Computed values

r²SCAN predicts that ZrCuCd (P4/nmm) has a volume per atom of 18.2 A^3/atom.
r²SCAN gives Co2Ge (Pnma) a volume per atom of 11.3 A^3/atom.
r²SCAN predicts that rhombohedral Cl6K4Mg (R-3c, no. 167) has a volume per atom of 27.9 A^3/atom.
r²SCAN predicts that hexagonal Ga3LaPd2 (P6/mmm, no. 191) has a volume per atom of 18.3 A^3/atom. Experiment gives it a volume of 18.29 Å³/atom (diffraction).